DFT results

| formula | symmetry | system | observed | functional | result |
|---|---|---|---|---|---|
| Cs2FeSbS4 | C2 | - | - | r2SCAN+rVV10 | volume 34 Å³/atom |
| NbNTe | P4/nmm | compare: mixture | - | DFT-PBE | volume in PBE 20.43 Å³ per atom; formation energy in PBE -0.560 eV per atom; largest moment on an atom in PBE 0.00 μB |
| NaScS2 | R-3m | - | - | DFT (r2SCAN) | density 2.73 g/cm³; energy above competing phases -168 meV/atom; cohesive energy 4.77 eV/atom |
| NdTl | P4/mmm | - | NdTl (Pm-3m): volume = 28.49 Å³/atom (diffraction) | DFT-PBE | volume 30 Å³/atom |
| K2Ca3O4 | R-3m | - | - | r2SCAN+rVV10 | energy of formation -2.5 eV/atom |
| ThPtIn | Pnma | - | - | DFT (r2SCAN) | energy of formation -1.0 eV/atom |
| K2CuCrF6 | Fm-3m | - | - | r2SCAN+U | calculated band gap 1.1 eV |
| BaMgThO4 | Cmc21 | - | - | DFT (r2SCAN) | energy of formation -3.2 eV/atom |